When the scandium carbide Sc2C in P-3m1, #164 is calculated with DFT (PBE), the volume is 18 Å³/atom.
We ran r2SCAN meta-GGA on intermetallic Ir2RhPt in I4/mmm, #139 and found that its volume is 14 Å³/atom.
We ran r2SCAN+rVV10 on antifluorite Mg2Si and found that its volume is 21 Å³/atom. When Mg2Si (Fm-3m) is measured, the volume is 21.22 Å³/atom (diffraction).
When LiNbO3-type LiTaO3 is calculated with DFT (PBEsol), the volume is 11 Å³/atom. As measured, it has a volume of 10.56 Å³/atom (diffraction).
When intermetallic YPt5 in P6/mmm, #191 is calculated with AM05, the volume is 18 Å³/atom.
We ran r2SCAN+D3(BJ) on rhombohedral Al4C3 in R-3m, #166 and found that its volume is 11 Å³/atom. Experiment gives Al4C3 (R-3m) a volume of 11.42 Å³/atom (diffraction).
We ran r2SCAN meta-GGA on the lutetium gold germanide LuAuGe in P6_3mc, #186 (P = 12 GPa) and found that its volume is 18 Å³/atom. Experiment gives LuAuGe (P63mc) at ambient pressure a volume of 19.68 Å³/atom (diffraction).
When HfNbCSi in P4/mmm is calculated with PET-OMat-S (machine-learned potential), the volume is 15 Å³/atom.
We ran DFT-LDA on face-centered cubic Au and found that its volume is 17 Å³/atom. In the lab, it shows a volume of 16.88 Å³/atom (293 K, diffraction).
We ran PBE+D4 on magnesite (MgCO3) in R-3c, #167 ((0001) in-plane biaxial strain of -0.5%) and found that its volume is 10 Å³/atom. When unstrained MgCO3 (R-3c) is measured, the volume is 9.31 Å³/atom (297 K, diffraction).
When PbZn2S2Se in I-4m2 is calculated with DFT (PBEsol), the volume is 25 Å³/atom.
When wurtzite ZnO ((0001) in-plane biaxial strain of +2.25%) is calculated with DFT (PBEsol), the volume is 12 Å³/atom. In the lab, unstrained ZnO (P63mc) shows a volume of 11.90 Å³/atom (293 K, diffraction).
We ran r2SCAN meta-GGA on CaRu2P2 in I4/mmm and found that its volume is 16 Å³/atom.
When rocksalt LaS (P = 2 GPa) is calculated with PET-OMAD-S (machine-learned potential), the volume is 24 Å³/atom. In experiments on LaS (Fm-3m) at ambient pressure, the volume is 24.24 Å³/atom (diffraction).
When AlGa2N2P in I-4m2, #119 is calculated with r2SCAN meta-GGA, the volume is 14 Å³/atom.
We ran r2SCAN meta-GGA on CrB-type CaSi in Cmcm and found that its volume is 24 Å³/atom. In the lab, it shows a volume of 24.22 Å³/atom (diffraction).
When alpha-Zr in P6_3/mmc, #194 is calculated with DFT (PBEsol), the volume is 22 Å³/atom. Experimentally, Zr (P63/mmc) has a volume of 23.28 Å³/atom (diffraction).
When zincblende AlP in F-43m, #216 is calculated with GFN1-xTB (tight binding), the volume is 21 Å³/atom.
When brucite MgH2O2 in P-3m1, #164 ((0001) in-plane biaxial strain of +1%) is calculated with PBE+D3(BJ), the volume is 8 Å³/atom. In the lab, unstrained MgH2O2 (P-3m1) shows a volume of 8.15 Å³/atom (diffraction).
We ran PET-MAD-S 1.6 (machine-learned potential) on rock-salt HfN in Fm-3m and found that its volume is 12 Å³/atom. In the lab, it shows a volume of 11.53 Å³/atom (diffraction).
When Ge3Sn in P-4m2, #115 is calculated with DFT (PBEsol), the volume is 26 Å³/atom.
We ran DFT-LDA on W in Im-3m, #229 ((111) in-plane biaxial strain of -2%) and found that its volume is 15 Å³/atom. Measurements on unstrained W (Im-3m) find a volume of 15.85 Å³/atom (diffraction).
We ran DFT (PBE) on tetragonal Pt2Si and found that its volume is 16 Å³/atom. In experiments on Pt2Si (I4/mmm), the volume is 15.49 Å³/atom (diffraction).
We ran DFT (PBE) on zircon-type HfSiO4 (P = 3 GPa) and found that its volume is 11 Å³/atom. In experiments on HfSiO4 (I41/amd) at ambient pressure, the volume is 10.73 Å³/atom (diffraction).